Calculated properties

With DFT-LDA, we obtain for HfZr3O8 in Pmm2, no. 25 a theoretical maximum bandgap in the neighbourhood of the Fermi energy of 4.027 eV and a theoretical energy gap between occupied and unoccupied states of 4.027 eV.

With HSE06@PBE, we obtain for Cl on the O site (site 1 of 5) in Y2GeSiO7 in Cm, no. 8 (1 of 21 replaced) (remark: doubtful) a theoretical maximum bandgap in the neighbourhood of the Fermi energy of 2.157 eV.

With HSE, we obtain for Pb2TiSnO6 in I4mm, no. 107 a theoretical maximum bandgap in the neighbourhood of the Fermi energy of 3.303 eV and a theoretical energy gap between occupied and unoccupied states of 3.303 eV.

Calculations on a neutral vacant Te site (site 3 of 5) in MgZn4Te5 in Cm, no. 8 (30-atom simulation cell) with r²SCAN yield a theoretical maximum bandgap in the neighbourhood of the Fermi energy of 1.579 eV and a theoretical energy gap between occupied and unoccupied states of 1.579 eV.

Calculations on Te on the As site (site 3 of 3) in In3Al4P4As3 in Cm, no. 8 (1 of 9 replaced) with DFT-LDA yield a theoretical maximum bandgap in the neighbourhood of the Fermi energy of 0.431 eV and a theoretical energy gap between occupied and unoccupied states of 0.000 eV.

With PBEsol+D3, we obtain for NaGe3P3 in Pmc21 a theoretical maximum bandgap in the neighbourhood of the Fermi energy of 1.089 eV and a theoretical energy gap between occupied and unoccupied states of 1.089 eV. Measurements on NaGe3P3 (Pmc21) find an optical gap of 2.06 eV (at an unstated temperature, by diffuse reflectance).

Calculations on a neutral vacant Al site in Sc2AlN3 in P-3m1, no. 164 (48-atom simulation cell) with r²SCAN (remark: doubtful: the moment doesn't fit the electron count, so bands are partly filled on this k-mesh) yield a theoretical maximum bandgap in the neighbourhood of the Fermi energy of 0.750 eV and a theoretical energy gap between occupied and unoccupied states of 0.000 eV.

Calculations on a neutral vacant Cs site in CsLaS2 in R-3m, no. 166 (biaxial ε_∥ = +2%, (0001) plane in the ordered lattice's basis, cell size 28 atoms) with B3LYP yield a theoretical maximum bandgap in the neighbourhood of the Fermi energy of 3.229 eV, a theoretical energy gap between occupied and unoccupied states of 0.871 eV, a net spin magnetization integrated over the cell of 1 Bohr magnetons and a maximum site-projected spin moment of 0.064 Bohr magnetons.

Calculations on Ga on the Si site (site 4 of 5) in GeSi5N8 in Pm, no. 6 (1 of 10 replaced) with HSE (remark: doubtful: the moment doesn't fit the electron count, so bands are partly filled on this k-mesh) yield a theoretical maximum bandgap in the neighbourhood of the Fermi energy of 4.864 eV, a theoretical energy gap between occupied and unoccupied states of 0.000 eV, a net spin magnetization integrated over the cell of 0.500 Bohr magnetons and a maximum site-projected spin moment of 0.265 Bohr magnetons.

Calculations on a two-dimensional crystal of ZrMo2O8 with GGA-PBEsol yield a theoretical maximum bandgap in the neighbourhood of the Fermi energy of 3.194 eV and a theoretical energy gap between occupied and unoccupied states of 3.194 eV.

With HSE06@PBE, we obtain for Be4TeO7 in F-43m, no. 216 (remark: doubtful) a theoretical maximum bandgap in the neighbourhood of the Fermi energy of 3.050 eV.

With PBEsol+D3, we obtain for Cl on the O site (site 2 of 2) in SrCaAu4O8 in I-4, no. 82 (x_Cl = 12.5%) a theoretical maximum bandgap in the neighbourhood of the Fermi energy of 1.019 eV and a theoretical energy gap between occupied and unoccupied states of 0.000 eV.